{"compound": "RuCoSi4", "space_group": "R-3m", "system": "under 8 GPa", "method": "PBEsol", "lattice constant a [Å]": 3.726, "lattice constant c [Å]": 39.14, "density [g/cm³]": 5.765, "mean distance to the nearest neighbour [Å]": 2.300, "shortest distance from Ru to its first shell of neighbours [Å]": 2.389, "longest distance from Ru to its first shell of neighbours [Å]": 2.483}
{"compound": "Ba2H3NO6", "space_group": "P-62m", "method": "PBEsol", "lattice constant a [Å]": 6.891, "lattice constant c [Å]": 3.758, "density [g/cm³]": 4.165, "mean distance to the nearest neighbour [Å]": 1.371, "shortest distance from Ba to its first shell of neighbours [Å]": 2.759, "longest distance from Ba to its first shell of neighbours [Å]": 3.043, "measured": "a = 6.907, c = 3.803 Å (single crystal, single-crystal X-ray diffraction)"}